Computed values

At the MACE-MPA-0+D3(BJ) (machine-learned potential) level, C3H5NS2 (space group P-1) (at 6 GPa) shows a volume of 9.2 Å³/atom. Experiment gives C3H5NS2 (P-1) at ambient pressure a volume of 11.34 Å³/atom (120 K, diffraction).

According to PBEsol, La2Rh4FeSb3 (space group P-4m2) has a formation energy of -0.72 eV/atom.

At the rVV10 level, rock-salt tantalum carbide ((111) plane strained biaxially by -3.6%) shows a theoretical band gap of 0.00 eV.

According to MACE-MPA-0 (machine-learned potential), InGa3AsSb3 (space group Amm2) has a formation energy of -0.18 eV/atom.

According to HSE06, Pd2AgCu2In (space group P-6m2) (under 16 GPa pressure) has a density of states within about 0.2 eV of the Fermi level of 0.244 states/eV per atom.

At the HSE06 level, Ba2GaTaO6 (space group Fm-3m) shows a density of 7.904 g/cm³, a mean distance to the nearest neighbour of 2.169 Å, a lattice constant a of 8.052 Å and a mean distance from the Ta site to its 6 nearest neighbours of 1.995 Å.

At the r2SCAN+D3(BJ) level, ZrSnPtSe6 (space group P3m1) (+1% biaxial strain in the (0001) plane) shows a volume of 24.6 Å³/atom.

According to PBEsol, Rb2I3BrF2 (space group Cmcm) (Amm2 configuration, 50% heteroatomic pairs) has a formation energy of -1.47 eV/atom.

According to r2SCAN+D3(BJ), C23H11F5Se2S2 (space group P-1) has a bulk modulus of 10 GPa.

At the PBEsol level, CsUO3Br (space group P21/m) (+1% uniaxial deformation along [010]) shows an energy relative to the unstrained cell of 0.592 meV/atom and a uniaxial stress, positive in tension of 0.809 GPa.

According to GW (G0W0@LDA), InAlSe2 (space group I-42d) has a theoretical band gap of 2.06 eV.

According to PBEsol, Co6Fe3Al2In (space group Immm) has a net magnetic moment of 1.25 μB/atom.

At the PET-OMAD-S (machine-learned potential) level, Mo2GaSi (space group P63/mmc) shows a shear modulus (Hill average) of 74.72 GPa, a Young's modulus (Hill average) of 196.2 GPa, an elastic constant C11 of 226.5 GPa, an elastic constant C12 of 147.6 GPa, an elastic constant C13 of 144.4 GPa and an elastic constant C33 of 244.8 GPa.

According to r2SCAN+D4, C14H18Br2At2N2 (space group P-1) has a formation energy of -0.18 eV/atom.

According to PBEsol, Ni6Al5Ga (space group Cmmm) has a volume of 11.7 Å³/atom.

At the PBEsol level, CrB-type yttrium monosilicide (space group Cmcm) shows a volume of 21.1 Å³/atom.

According to MS2, Zr2AuIn3 (space group R-3m) has a density of states within about 0.2 eV of the Fermi level of 0.575 states/eV per atom.

At the HSE12s level, Fe3RhSi4 (space group R3) (remark: doubtful) shows a lowest optical phonon at the zone centre (negative if imaginary) of 144.2 cm⁻¹.

According to PBEsol, Fe7Al (space group Fm-3m) has a formation energy of 0.01 eV/atom.

According to PBE, Ho2NdNiAl11 (space group Imm2) has a lattice constant a of 4.148 Å, a lattice constant b of 12.34 Å and a lattice constant c of 11.30 Å.

At the mTASK level, wolframite-type MgWO4 (space group P2/c) (remark: doubtful) shows a hole mass (harmonic mean over directions) of 2.547 m_e.

At the PET-OMat-S (machine-learned potential) level, Lu3ZrAs4 (space group Cmmm) shows a volume of 22.3 Å³/atom.

According to PBEsol, niobium carbide (space group P-6m2) has a density of states within about 0.2 eV of the Fermi level of 0.812 states/eV per atom, a mean Fermi velocity of 3.681 10⁵ m/s, a shear modulus (Hill average) of 105.4 GPa, a Young's modulus (Hill average) of 281.7 GPa, an energy relative to the rocksalt structure of 429.2 meV/atom and a Poisson's ratio (Hill average) of 0.337. Experimentally, NbC (B1, Fm-3m) has a shear modulus of 188 GPa (300 K). Experimentally, NbC (Fm-3m) has a Young's modulus of 580 GPa and a Poisson's ratio of 0.227.

According to PBEsol, KVBr6 (space group F-43m) has a formation energy of -1.06 eV/atom.

At the HSE06+BSE level, pyrochlore-type lanthanum zirconate (under 6 GPa pressure) (remark: doubtful) shows a binding energy of the lowest direct exciton of 0.571 eV and a refractive index at 589 nm with excitons of 2.092.

According to HSE06, AlPd3 (space group Pm-3m) has a theoretical band gap of 0.00 eV.

At the LAK level, Rb2Al2As2O (space group C2/m) shows a formation energy of -1.29 eV/atom.

At the PBEsol level, Y2Pt6Al (space group C2/m) ((001) plane strained biaxially by +1.5%) shows a volume of 17.9 Å³/atom.

According to LDA, Sc2FeCo3 (space group R-3m) ((0001) plane strained biaxially by -0.8%) has a theoretical band gap of 0.00 eV.

At the HSE06 level, HfCoNiSi3 (space group R3m) ((0001) plane strained biaxially by +1%) shows a density of states within about 0.2 eV of the Fermi level of 0.240 states/eV per atom.

At the r2SCAN-L level, Zr3Ir2PdAl3 (space group P-62m) (at the lattice parameters of Zr3Co2PdAl3) shows a density of states within about 0.2 eV of the Fermi level of 0.393 states/eV per atom.

According to r2SCAN+D3(BJ), TiMo3S2Se4Te2 (space group P3m1) has a density of states within about 0.4 eV of the Fermi level of 0.223 states/eV per atom, a spin polarisation near the Fermi level of 25.37 % and a largest spin moment on one atom of 0.835 μB.